Computed values

1. monoclinic KRh2GeO6 (P2_1/m): r2SCAN (remark: the magnetic order is undecided) magnetization M 0.00 μB/atom
2. rhombohedral Ru2Pt (R-3m), (0001)-oriented surface: r2SCAN r2SCAN molecular adsorption energy of H2O -0.26 eV
3. cubic Fe6GaGe (Fm-3m): r2SCAN formation energy from the elements -0.10 eV per atom
4. trigonal Hf5TlB8Bi (P3m1): PBEsol K_0 125 GPa
5. cubic Ru2HfSi (Fm-3m): r2SCANh magnetization M 0.00 μB/atom
6. tetragonal AgZn2AlSe4 (I-4): HSE06+D3 magnetization M 0.00 μB/atom
7. orthorhombic Mg4Se3Cl2 (Fdd2): r2SCAN+rVV10 magnetization M 0.00 μB/atom
8. B20 OsSi: r2SCAN V/N 13.5 Å3/atom [observed: volume 13.22 Å³/atom (diffraction)]
9. orthorhombic Ho3Cu3AlSi2 (Amm2), (131)-oriented surface: r2SCAN E_surf 1.46 J/m^2
10. CsSr5N10 (P4/mmm): r2SCAN+rVV10 ρ 4.18 g cm⁻³, E_compound − E_competing phases 45 meV/atom, atomisation energy per atom 4.29 eV per atom, N(E_F) 0.18 per eV per atom
11. orthorhombic Ac3BiSc2S6 (Cmc2_1): r2SCAN+rVV10 ρ 6.09 g cm⁻³, E_compound − E_competing phases 101 meV/atom, atomisation energy per atom 5.57 eV per atom
12. monoclinic Ba3PtZrSe4S2 (Cc), K atom occupying a Ba lattice site (K_Ba): r2SCAN, against HSE06's band edges position of the defect's donor level below E_CBM 2.02 eV, acceptor energy level E_A measured from the top of the valence band 0.37 eV, depth of the defect's deepest level from the nearer band edge 0.37 eV, acceptor-related emission peak energy 1.52 eV, classical capture barrier 1.58 eV
13. orthorhombic MnRhGe (Pnma): r2SCAN magnetization M 1.31 μB/atom
14. Al4SiC4 (Pmmn): LDA computed direct band gap 1.16 eV [observed: Al4SiC4 (hexagonal wurtzite-type Al4SiC4, P63mc): smallest direct gap 3.2 eV (phase modulated spectroscopic ellipsometry)]
15. Pd5AlTe2 (I4/mmm): r2SCAN formation energy from the elements -0.53 eV per atom
16. triclinic Cs4MgS3 (P-1): G0W0 from r2SCAN computed E_g^QP (G₀W₀) 4.31 eV
17. monoclinic Ba2IrO4 (C2/c), (111)-oriented surface: r2SCAN work function Φ 2.34 eV
18. monoclinic Ca5Mn2N6 (Pm): r2SCAN V/N 16.8 Å3/atom
19. Hf2SnV5S12 (P-1): r2SCAN ρ 4.54 g cm⁻³, E_compound − E_competing phases 47 meV/atom, atomisation energy per atom 5.05 eV per atom
20. tetragonal Cs2KNa4SbTe2 (I4/mmm), (100)-oriented surface, atoms: as cut: r2SCAN+rVV10 semi-local DFT ionization potential (IP) 3.56 eV, EA (semi-local DFT) 1.84 eV
21. monoclinic Cs2NiTeS2 (P2_1/m): HSE06 computed direct band gap 2.07 eV, computed band gap with SOC 2.07 eV
22. Cd4Te3Se (I-42m): r2SCAN ρ 5.62 g cm⁻³, E_compound − E_competing phases 7 meV/atom, atomisation energy per atom 2.31 eV per atom
23. rhombohedral Bi2GeTe4 (R-3m): r2SCAN+rVV10 shear modulus G 22 GPa, E 54 GPa
24. orthorhombic Ba5Nb2O9(O2) (Cmcm): r2SCAN formation energy from the elements -2.97 eV per atom